Computed values

Compound  Space group  Case  Theory  Result  experiment
Mg2Ir5ZnB2 (magnesium iridium zinc boride)  P4/mbm  (310) face  r2SCAN meta-GGA  γ_surf 2.18 J/m^2  -
Sc6ZnTe2 (scandium zinc telluride)  P-62m  (10-10) face  RPBE  energy of hydrogen adsorption with the revised Perdew–Burke–Ernzerhof (RPBE) functional -1.09 eV; energy of sulfur adsorption with the revised Perdew–Burke–Ernzerhof (RPBE) functional -3.59 eV; RPBE adsorption energy of H relative to that of S 2.50 eV  -
Hf3Zr2N4 (hafnium zirconium nitride)  C2/m  (31-2) face  r2SCAN meta-GGA  WF 2.69 eV  -
LaNi2SnSb (lanthanum nickel tin antimonide)  P4/nmm  (112) face, slab: large  RPBE  energy of fluorine adsorption with the revised Perdew–Burke–Ernzerhof (RPBE) functional -1.49 eV  -
PTe16Se7O56  Cm  -  HSE06+D3  calculated E_gap 0.00 eV  -
Bi8Rh8O27 (bismuth rhodium oxide)  R3m  -  r2SCAN meta-GGA  ΔE_f -1.12 eV atom⁻¹  -
intermetallic MnFeAl2  Pmmm  -  r2SCAN meta-GGA  mass density 5.16 g/cm^3; energy relative to the most stable decomposition products 29 meV atom⁻¹; E_coh 4.03 eV atom⁻¹; DOS(E_F) 0.40 per eV per atom  -
Hf3GeO8  I-42m  against: GaAs  G₀W₀@r2SCAN  calculated E_g^G₀W₀ 6.92 eV  -
Sr2AlO3F  P4/nmm  -  r2SCAN meta-GGA  shear modulus of elasticity 67 GPa; elastic modulus (E) 168 GPa  -
intermetallic Sc5WRu6  Cmmm  Cl in an interstitial position (Cl_i)  r2SCAN meta-GGA  single-atom chlorine binding energy in the host -1.75 eV; ΔV on adding one Cl atom 23.7 Å³; Cl-induced change in net cell magnetic moment (one atom added) 0.00 Bohr magnetons  -
Zn2SeS  P-4m2  (112) face  r2SCAN+rVV10  ionization energy 6.10 eV  -
ferrous oxide  C2/c  -  r2SCAN+U  largest local moment 3.39 Bohr magnetons; magnetic polarization J 0.00 T; energetic preference for ferromagnetism over the lowest-lying alternative ordering -54 meV per magnetic atom  FeO (Fm-3m): ordered moment 4.03 μB (for Fe, for the composition Fe₀.₉₉O, at 8 K, by neutron diffraction, on a powder)
In3Te2Se2  P-3m1  -  r2SCAN+rVV10  bulk modulus B_0 27 GPa  -
Sr2GaN (strontium gallium nitride)  Cmcm  -  HSE06 hybrid DFT  mass density 4.33 g/cm^3; energy relative to the most stable decomposition products 143 meV atom⁻¹  -
LuCoB4 (lutetium cobalt boride)  Pbam  -  r2SCAN meta-GGA  magnetic moment 0.00 μB per atom  -
Ti3Ta2C4 (titanium tantalum carbide)  C2/m  (31-2) face  the study of adsorption in HSE06+D4 (starting from r2SCAN's structures)  HSE06-D4 adsorption energy of CO -2.90 eV  -